Simulation summary

Crystal & Symmetry & Case & experiment & Functional & Remark & Maximum zone-center phonon frequency (no LO-TO splitting) [cm⁻¹] \\
\hline
O$_2$PtSn & #166 & - & - & PBEsol & without LO-TO splitting & 490 \\
GeO2 & I41/amd & - & GeO2 (rutile, P42/mnm): highest zone-centre phonon 870 cm⁻¹ (single crystal, B2g, Raman) & LDA & without LO-TO splitting & 824 \\
AlCuRh$_2$ & #25 & - & - & PBEsol & without LO-TO splitting & 333 \\
δ-HfN & - & - & - & SevenNet-l3i5 (machine-learned potential) & without LO-TO splitting & 439 \\
epsilon-H$_2$Ti & - & P = 6 GPa & - & PET-OMAD-S (machine-learned potential) & without LO-TO splitting & 1383 \\
cubic perovskite CdCl$_3$Cs & - & P = 1 GPa & - & PBEsol & without LO-TO splitting & 253 \\
AgAl$_3$Co & #156 & - & - & EAM (force field) & without LO-TO splitting & 308 \\
NiP$_4$Si$_3$ & #121 & +2% equibiaxial strain in (001) & - & PBEsol & without LO-TO splitting & 483 \\
Ba$_2$BrN & #166 & - & - & PBEsol & without LO-TO splitting & 349 \\
CdZnS2 & P-4m2 & +1.2% biaxial strain in the (001) plane & - & RPBE & without LO-TO splitting & 276 \\
CMgN$_2$ & #166 & - & - & PET-OMAD-S (machine-learned potential) & without LO-TO splitting & 2123 \\
LiTi$_2$ & #194 & - & - & PET-OMat-S (machine-learned potential) & without LO-TO splitting & 451 \\
fluorite-type PtSn$_2$ & - & - & - & PBEsol & without LO-TO splitting & 144 \\
CoCu$_2$Mo & #99 & - & - & PBEsol & without LO-TO splitting & 277 \\
Mo$_3$Ti & #65 & - & - & PBEsol & without LO-TO splitting & 258 \\
matlockite-type BaClF & #129 & P = 1.5 GPa & - & PBEsol & without LO-TO splitting & 293 \\
B2 AgY & - & - & - & PBEsol & without LO-TO splitting & 124 \\
α-GeTe & - & under biaxial strain of -3% in the (0001) plane, other dimensions fixed & unstrained GeTe (rhombohedral, R3m): highest zone-centre phonon 122 cm⁻¹ (A1 mode, Raman) & r2SCAN & without LO-TO splitting & 163 \\
CMoSiW & #156 & - & - & PET-MAD-S 1.6 (machine-learned potential) & without LO-TO splitting & 641 \\
marcasite-type OsP2 & Pnnm & - & - & PBEsol & without LO-TO splitting & 539 \\
wurtzite BP & - & P = 3 GPa & BP (zinc blende, F-43m) at ambient pressure: highest zone-centre phonon 794 cm⁻¹ (300 K, Raman scattering) & LDA & without LO-TO splitting & 832 \\
delta-CW & - & P = 5 GPa & - & PET-OMat-S (machine-learned potential) & without LO-TO splitting & 625 \\
Hf2NbC2N & P3m1 & - & - & PET-OMAD-S (machine-learned potential) & without LO-TO splitting & 644 \\
Heusler GaHfPd$_2$ & - & - & - & PET-OMAD-S (machine-learned potential) & without LO-TO splitting & 149 \\
B2 ClCs & - & P = 1.5 GPa & ClCs (Pm-3m): highest zone-centre phonon 101 cm⁻¹ (film, far-infrared transmission) & PBEsol & without LO-TO splitting & 114 \\
AgZr$_2$ & #139 & +1.5% equibiaxial strain in (001) & - & PET-OMat-S (machine-learned potential) & without LO-TO splitting & 197 \\
hexagonal diamond Si & - & shear strain of +1.5% between the [1$\bar{1}$00] and [11$\bar{2}$0] directions & unstrained Si (4-layer polytype, P63/mmc): highest zone-centre phonon 516 cm⁻¹ (powder, Raman at room temperature) & RPBE & without LO-TO splitting & 496 \\
AsB$_2$N & #115 & - & - & PBEsol & without LO-TO splitting & 836 \\
NaO3Br & R3m, no. 160 & - & - & SevenNet-0 (machine-learned potential) & without LO-TO splitting & 782 \\
BMg$_3$Pb & #221 & - & - & PBEsol & without LO-TO splitting & 535 \\
N$_3$Rb & #123 & +3% equibiaxial strain in (100) & unstrained N3Rb (I4/mcm): highest zone-centre phonon 2008 cm⁻¹ (infrared) & PBEsol & without LO-TO splitting & 2153 \\
N$_3$Na & #166 & P = 9 GPa & - & PBEsol & without LO-TO splitting & 2357 \\